formula; space group; system; functional; result; expt.
ordered Hf₀.₂₅Ti₀.₇₅Si; Pm, no. 6; substitutional W impurity at the Hf site, sublattice concentration 1/4; DFT (PBEsol); "lattice parameter along the a axis 5.009 Å; b 3.649 Å; c 6.506 Å; mean dopant-site bond length (CN = 7) 2.619 Å; ΔV_atom/V_atom -1.493 %"; -
cubic GaAs; -; substitutional C impurity at the As site, sublattice concentration 1/16; DFT (PBEsol); "lattice parameter along the a axis 5.618 Å; mean dopant-site bond length (CN = 4) 2.043 Å; ΔV_atom/V_atom -3.756 %"; -
ordered W₀.₅Mo₀.₅Te₂; P6̄m2, no. 187; substitutional Br impurity at the Te site (next to 3 W), +1% biaxial strain in the (0001) plane, 1/16 doping; rev-vdW-DF2; "lattice parameter along the a axis 3.571 Å; c 14.04 Å; mean dopant-site bond length (CN = 3) 2.628 Å; ΔV_atom/V_atom 0.323 %"; -
Ga4P3As; Amm2; -; DFT (PBEsol); "lattice parameter along the a axis 3.887 Å; b 7.774 Å; c 10.99 Å; ρ 4.468 g/cm3; average distance from each atom to its closest neighbor 2.367 Å; average distance from Ga to its 4 nearest neighbors 2.380 Å"; -
Zn₂CdO₃; Cm, no. 8; -; DFT (PBE); "lattice parameter along the a axis 12.52 Å; b 3.385 Å; c 8.064 Å; ρ 5.837 g/cm3; average distance from each atom to its closest neighbor 2.034 Å; lattice parameter β (conventional cell) 104.1 deg"; -
Cu₃YBa₂O₈; P4/mmm, no. 123; substitutional Eu impurity at the Ba site, sublattice concentration 1/4; DFT (PBE); "lattice parameter along the a axis 3.890 Å; c 11.61 Å; mean dopant-site bond length (CN = 8) 2.585 Å; ΔV_atom/V_atom -1.214 %"; -
SnGe₂; P3m1, no. 156; -; DFT (PBE); "lattice parameter along the a axis 4.289 Å; c 10.52 Å; ρ 5.231 g/cm3; average distance from each atom to its closest neighbor 2.590 Å; smallest separation between two non-hydrogen atoms 2.499 Å"; -
HgCdPCl; R3m, no. 160; -; PBE+D3(BJ); "lattice parameter along the a axis 4.305 Å; c 20.99 Å; ρ 5.609 g/cm3; average distance from each atom to its closest neighbor 2.547 Å; mean interlayer distance 6.998 Å"; -
corderoite (Hg₃S₂Cl₂); I2₁3, no. 199; substitutional Se impurity at the Cl site, Se doping level: 25%; DFT (r2SCAN); "lattice parameter along the a axis 9.033 Å; mean dopant-site bond length (CN = 3) 2.781 Å; ΔV_atom/V_atom -0.604 %"; -
trigonal Te; -; substitutional P, sublattice concentration 1/27; PBE+D3(BJ); "lattice parameter along the a axis 4.376 Å; c 5.700 Å; mean dopant-site bond length (CN = 2) 2.567 Å; ΔV_atom/V_atom -2.589 %"; -
ordered Hf₀.₇₅Zr₀.₂₅O₂; P4̄m2, no. 115; substitutional Ta impurity at the Hf site (site 1 of 2), Ta doping level: 16.7%; DFT (r2SCAN); "lattice parameter along the a axis 3.576 Å; c 10.34 Å; mean dopant-site bond length (CN = 4) 1.992 Å; ΔV_atom/V_atom -0.108 %"; -
Ta₂TiNiO₈; Imm2, no. 44; substitutional Hf impurity at the Ta site (site 2 of 2), sublattice concentration 1/6; DFT (PBE); "lattice parameter along the a axis 6.691 Å; b 6.717 Å; c 6.070 Å; mean dopant-site bond length (CN = 6) 2.083 Å; ΔV_atom/V_atom 0.239 %"; -
SnHfO₄; I4₁/amd, no. 141; -; DFT (PBE); "lattice parameter along the a axis 6.828 Å; c 6.870 Å"; -
Ga₆PAs₅; P3m1, no. 156; substitutional Hg impurity at the Ga site (site 3 of 6), sublattice concentration 1/18; DFT-LDA; "lattice parameter along the a axis 3.956 Å; c 19.38 Å; mean dopant-site bond length (CN = 4) 2.532 Å; ΔV_atom/V_atom 1.053 %"; -
CrB-type SrSi; Cmcm; -; DFT (PBE); "lattice parameter along the a axis 4.820 Å; b 11.39 Å; c 4.048 Å; ρ 3.460 g/cm3; average distance from each atom to its closest neighbor 2.877 Å; minimum distance between any two atoms 2.492 Å"; a = 4.83, b = 11.33, c = 4.04 Å (diffraction, on the paper's own axes), density = 3.49 g/cm³ (X-ray)
ZnLi; Fd3̄m, no. 227; -; DFT-LDA; "lattice parameter along the a axis 5.946 Å; ρ 4.571 g/cm3; average distance from each atom to its closest neighbor 2.575 Å; minimum distance between any two atoms 2.575 Å"; a = 6.222 Å (NaTl type (B32))
ordered W₀.₅Mo₀.₅S₂; R3m, no. 160; substitutional P impurity at the S site (site 3 of 4), sublattice concentration 1/16; PBE+D3(BJ); "lattice parameter along the a axis 3.167 Å; c 35.23 Å; mean dopant-site bond length (CN = 3) 2.412 Å; ΔV_atom/V_atom -1.564 %"; -
ZnNaSb; P4/nmm, no. 129; -; DFT (r2SCAN); "lattice parameter along the a axis 4.420 Å; c 7.429 Å"; a = 4.442 Å
MoWTaS₆; P3m1, no. 156; substitutional Te impurity at the S site (site 4 of 6), sublattice concentration 1/24; r²SCAN+D3(BJ); "lattice parameter along the a axis 3.235 Å; c 18.57 Å; mean dopant-site bond length (CN = 3) 2.705 Å; ΔV_atom/V_atom 2.145 %"; -
D019 InTi₃; P6₃/mmc, no. 194; -; DFT (PBEsol); "lattice parameter along the a axis 5.829 Å; c 4.729 Å; ρ 6.168 g/cm3; average distance from each atom to its closest neighbor 2.891 Å; minimum distance between any two atoms 2.884 Å"; a = 5.85 Å (Ni3Sn type)
Ba₅Si₃; P4/ncc, no. 130; substitutional Sr impurity at the Ba site (13-fold site), sublattice concentration 1/20; DFT (PBE); "lattice parameter along the a axis 8.476 Å; c 16.71 Å; mean dopant-site bond length (CN = 13) 3.739 Å; ΔV_atom/V_atom -0.728 %"; -
chalcopyrite GaCuSe₂; I4̄2d, no. 122; substitutional Pb impurity at the Cu site, +0.75% biaxial strain in the (001) plane, 1/8 doping; DFT-LDA; "lattice parameter along the a axis 5.566 Å; c 11.23 Å; mean dopant-site bond length (CN = 4) 2.855 Å; ΔV_atom/V_atom 3.351 %"; -
Ti₃C₂Ge MAX phase; -; substitutional Sn impurity at the Ge site, sublattice concentration 1/8; DFT (r2SCAN); "lattice parameter along the a axis 3.095 Å; c 17.93 Å; mean dopant-site bond length (CN = 12) 2.960 Å; ΔV_atom/V_atom 1.067 %"; -
L12 Pt₃Y; Pm3̄m, no. 221; substitutional Ni impurity at the Pt site, sublattice concentration 1/24; DFT (PBEsol); "lattice parameter along the a axis 4.054 Å; mean dopant-site bond length (CN = 12) 2.839 Å; ΔV_atom/V_atom -0.616 %"; -
gahnite (Al₂ZnO₄); -; -; DFT (PBE); lattice parameter along the a axis 8.177 Å; a = 8.06 Å (spinel)
Co₅Pd; P6̄m2, no. 187; substitutional Fe impurity at the Co site (site 3 of 3), Fe doping level: 20%; DFT (PBE); "lattice parameter along the a axis 2.576 Å; c 12.44 Å; mean dopant-site bond length (CN = 12) 2.599 Å; ΔV_atom/V_atom 1.569 %"; -
YSi₂; P6/mmm, no. 191; substitutional Ge impurity at the Si site, Ge doping level: 6.25%; DFT (PBEsol); "lattice parameter along the a axis 4.096 Å; c 3.875 Å; mean dopant-site bond length (CN = 3) 2.427 Å; ΔV_atom/V_atom 0.783 %"; -
3C-AlN; -; substitutional C impurity at the N site, sublattice concentration 1/27; DFT (PBEsol); "lattice parameter along the a axis 4.388 Å; mean dopant-site bond length (CN = 4) 1.949 Å; ΔV_atom/V_atom 0.691 %"; -
zinc-blende TiC; F4̄3m, no. 216; substitutional As impurity at the C site, sublattice concentration 1/16; DFT (PBEsol); "lattice parameter along the a axis 4.740 Å; mean dopant-site bond length (CN = 4) 2.444 Å; ΔV_atom/V_atom 3.264 %"; -
α-KHF₂; -; substitutional Rb impurity at the K site, sublattice concentration 1/8; DFT (r2SCAN); "lattice parameter along the a axis 5.636 Å; c 6.774 Å; mean dopant-site bond length (CN = 8) 2.824 Å; ΔV_atom/V_atom 2.068 %"; -
ScSbS3; -; sheet; DFT (PBEsol); "lattice parameter along the a axis 3.778 Å; separation of the outermost nuclei along the surface normal 6.134 Å"; -
Rh₃YB; R3̄m, no. 166; substitutional Hf impurity at the Y site, sublattice concentration 1/7; DFT (PBEsol); "lattice parameter along the a axis 5.854 Å; c 7.166 Å; mean dopant-site bond length (CN = 12) 2.856 Å; ΔV_atom/V_atom -0.752 %"; -